wurtzite indium(III) antimonide, uniaxially strained by +0.8% along [1-100] by GGA-PBE → c-axis length 7.661 Å, calculated density 5.425 g/cm³, ⟨dNN⟩ 2.862 Å, shortest Sb–X distance (X in the first shell) 2.862 Å, longest center-to-vertex distance in the Sb coordination polyhedron 2.870 Å, average transverse strain -0.217 % [observed: InSb (P63mc): a = 4.571, c = 7.522 Å (nanostructure, X-ray diffraction); unstrained InSb (zincblende, F-43m): density = 5.7751 g/cm³ (300 K)]
NbW2Ge3Si3 in I4mm, +2% biaxial strain parallel to (100) by r²SCAN → c-axis length 24.84 Å, calculated density 9.408 g/cm³, ⟨dNN⟩ 2.674 Å, shortest W–X distance (X in the first shell) 2.659 Å, longest center-to-vertex distance in the W coordination polyhedron 2.821 Å, lattice strain perpendicular to the (100) planes -1.512 %
PbZrO3 (lead zirconium oxide) in P4mm, -0.75% biaxial strain parallel to (100) by GGA-PBE → c-axis length 4.287 Å, calculated density 7.760 g/cm³, ⟨dNN⟩ 2.148 Å, shortest Pb–X distance (X in the first shell) 2.572 Å, longest center-to-vertex distance in the Pb coordination polyhedron 2.582 Å, lattice strain perpendicular to the (100) planes 0.512 % [observed: unstrained PbZrO3 (Pbam): density = 8.3 g/cm³]
alpha-germanium(IV) nitride, +1% biaxial strain parallel to (10-10) by GGA-PBEsol → c-axis length 6.011 Å, calculated density 5.147 g/cm³, ⟨dNN⟩ 1.842 Å, shortest N–X distance (X in the first shell) 1.835 Å, longest center-to-vertex distance in the N coordination polyhedron 1.862 Å, lattice strain perpendicular to the (10-10) planes -0.747 % [observed: unstrained Ge3N4 (α, P31c): a = 8.196, c = 5.93 Å, density = 5.25 g/cm³]
Pt3Ni5Si4 in P3m1, +2.25% biaxial strain parallel to (10-10) by GGA-PBEsol → c-axis length 11.42 Å, calculated density 10.91 g/cm³, ⟨dNN⟩ 2.316 Å, shortest Si–X distance (X in the first shell) 2.237 Å, longest center-to-vertex distance in the Si coordination polyhedron 3.087 Å, lattice strain perpendicular to the (10-10) planes -2.171 %
scheelite-type zirconium orthosilicate, +2% biaxial strain parallel to (100) by GGA-PBEsol → c-axis length 10.67 Å, calculated density 5.063 g/cm³, ⟨dNN⟩ 1.745 Å, shortest O–X distance (X in the first shell) 1.664 Å, longest center-to-vertex distance in the O coordination polyhedron 1.669 Å, lattice strain perpendicular to the (100) planes -1.628 % [observed: ZrSiO4 (scheelite, I41/a): a = 4.734, c = 10.481 Å (quenched from high pressure, X-ray diffraction); unstrained ZrSiO4 (scheelite type, I41/a): density = 5.19 g/cm³]
Ag2ZnSnS4 in I-42m, +0.8% biaxial strain in the (100) plane by GGA-PBEsol → c-axis length 11.98 Å, calculated density 4.910 g/cm³, ⟨dNN⟩ 2.395 Å, shortest Zn–X distance (X in the first shell) 2.345 Å, longest center-to-vertex distance in the Zn coordination polyhedron 2.345 Å, lattice strain perpendicular to the (100) planes -1.232 % [observed: unstrained Ag2ZnSnS4 (pirquitasite, I-4): density = 4.822 g/cm³ (X-ray density, natural mineral); unstrained Ag2ZnSnS4 (pirquitasite, stannite type, I-42m): a = 5.786, c = 10.829 Å]
SbFeO3 in R3m, uniaxially strained by +4.5% along [1-100] by LDA → c-axis length 6.666 Å, calculated density 6.585 g/cm³, ⟨dNN⟩ 1.933 Å, shortest O–X distance (X in the first shell) 1.881 Å, longest center-to-vertex distance in the O coordination polyhedron 2.091 Å, average transverse strain -1.386 %